Simulation summary

SrCd2Si2 (P-3m1) by DFT (PBEsol) -> formation energy -0.03 eV per atom
Y2MgB6 (R-3m) by MS2 -> density of states within about 0.4 eV of the Fermi level 0.287 states/eV per atom
A15 Cr3Si by DFT (PBEsol) -> volume 11.1 Å³ per atom [experiment: volume 11.81 Å³/atom (diffraction)]
GaAl2N3 (I4/mmm, no. 139) by DFT (PBEsol) -> calculated band gap 2.51 eV [experiment: GaAl2N3 (alloy, P63mc): band gap 4.87 eV (film, optical transmittance and reflectance)]
B2AsSb (R3m, no. 160), [0001] axis strained uniaxially by +3% by DFT-LDA -> volume 15.7 Å³ per atom
HfTa3C4 (I4/mmm, no. 139), lattice fixed to that of Ta3NbC4 by DFT (PBEsol) -> calculated band gap 0.00 eV
zinc-blende AlAs (F-43m, no. 216), [001] axis strained uniaxially by +1.5% by GFN1-xTB (tight binding) -> lowest optical phonon at the zone centre (negative if imaginary) 334.5 cm⁻¹
Cd2ZnTe3 (I-4m2) by DFT (PBEsol) -> volume 32.0 Å³ per atom
rhombohedral Bi (R-3m, no. 166) by DFT (PBE) (remark: doubtful) -> density of states within about 0.2 eV of the Fermi level 0.075 states/eV per atom
2H-CuYO2 (P63/mmc) by revPBE -> volume 16.0 Å³ per atom
Cu2O (Pn-3m), at 12 GPa by DFT (PBEsol) -> volume 11.7 Å³ per atom [experiment: Cu2O (Pn-3m) at ambient pressure: volume 12.97 Å³/atom (diffraction)]
NaCl-type SrO by GW (G₀W₀@PBEsol) -> calculated band gap 4.89 eV [experiment: band gap 5.8 eV]
AlCu2Ni (F-43m, no. 216) by DFT (PBEsol) -> density of states within about 0.2 eV of the Fermi level 0.395 states/eV per atom, mean Fermi velocity 8.196 10⁵ m/s, shear modulus (Hill average) 41.10 GPa, Young's modulus (Hill average) 114.0 GPa, elastic constant C11 172.2 GPa, elastic constant C12 167.2 GPa
rutile ZnF2 by PBE+D3(BJ) -> calculated band gap 3.50 eV [experiment: band gap 7.0 eV]
Zn2Ca3SrN4 (Amm2, no. 38) by optB88-vdW -> mean electron effective mass 1.28 electron masses
α-Ta, at p = 4.5 GPa by r2SCAN meta-GGA -> volume 17.7 Å³ per atom [experiment: Ta (Im-3m) at ambient pressure: volume 18.06 Å³/atom (diffraction)]
Ni3Si (Pm-3m) by r2SCAN meta-GGA (remark: doubtful) -> electron-phonon coupling constant λ 0.125, electrons' mean free path at 300 K 9.306 nm
CaZn2N2 (P-3m1) by revPBE -> mean electron effective mass 0.14 electron masses
beta-SnTe by DFT (PBEsol) -> volume 31.1 Å³ per atom [experiment: volume 31.11 Å³/atom (diffraction)]
RuO2 (P42/mnm, no. 136), under biaxial strain of +2% in the (001) plane by DFT (PBEsol) -> volume 10.5 Å³ per atom [experiment: unstrained RuO2 (P42/mnm): volume 10.46 Å³/atom (diffraction)]
cubic BAs, biaxially strained by +3% in the (001) plane, cell otherwise fixed by HSE06+D3(BJ) -> calculated band gap 1.47 eV [experiment: unstrained BAs (cubic, F-43m): band gap 1.81 eV]
PbSb2O6 (P-31m, no. 162) by DFT (PBEsol) (remark: doubtful) -> mean lattice thermal conductivity at 300 K 5.440 W/(m K), lattice thermal conductivity across the c axis at 300 K 6.881 W/(m K), lattice thermal conductivity along the c axis at 300 K 2.558 W/(m K), mean lattice thermal conductivity at 300 K with a single isotope of each element 5.465 W/(m K)
O3-ScNaO2 (R-3m, no. 166) by DFT-LDA -> volume 11.1 Å³ per atom [experiment: volume 11.77 Å³/atom (diffraction)]
MgCNi3 (Pm-3m, no. 221), at p = 3 GPa by DFT (PBEsol) -> lattice constant a 3.753 Å, density 6.671 g/cm³, mean distance to the nearest neighbour 2.032 Å, shortest distance from Mg to its first shell of neighbours 2.654 Å, longest distance from Mg to its first shell of neighbours 2.654 Å, change in volume -1.489 % [experiment: MgCNi3 (cubic anti-perovskite, Pm-3m) at ambient pressure: a = 3.812 Å]
CaCu5-type Cu5Y (P6/mmm, no. 191) by PET-OMAD-S (machine-learned potential) -> bulk modulus 113 GPa
HfBeSi (P63/mmc, no. 194) by TPSS (remark: doubtful: it includes the strain energy of another functional's geometry) -> formation energy -0.69 eV per atom
cubic TaKO3 by GW (G₀W₀@PBE) -> calculated band gap 3.23 eV [experiment: band gap 3.62 eV (perovskite, cubic, 286 K, second of two analyses, Faraday effect)]
periclase (MgO), at p = 9 GPa by DFT (PBEsol) -> Poisson's ratio (Hill average) 0.201, longitudinal speed of sound in a polycrystal 10.14 km/s, transverse speed of sound in a polycrystal 6.204 km/s, elastic Debye temperature 984.0 K [experiment: MgO (Fm-3m) at ambient pressure: longitudinal speed of sound 9.65 km/s (295 K, Voigt-Reuss-Hill average of measured elastic constants), Debye temperature 950 K (from elastic constants, approximate value); MgO (periclase, Fm-3m): transverse speed of sound 6.05 km/s (298 K, isotropic aggregate (VRH)); MgO (rock salt, Fm-3m) at ambient pressure: Poisson's ratio 0.18 (293 K)]
AlGa2N3 (P3m1, no. 156) by DFT (PBE) -> hole mass (harmonic mean over directions) 0.448 m_e
rock-salt NaBr, under biaxial strain of +3% in the (111) plane by PET-MAD-S 1.6 (machine-learned potential) -> volume 27.2 Å³ per atom [experiment: unstrained NaBr (Fm-3m): volume 26.65 Å³/atom (305 K, diffraction)]
K4HBr3 (Pm-3m, no. 221) by DFT (PBE) -> mean electron effective mass 0.83 electron masses
CuAu-ordered Ga2PAs (P-4m2) by PET-OMAD-S (machine-learned potential) -> bulk modulus 71 GPa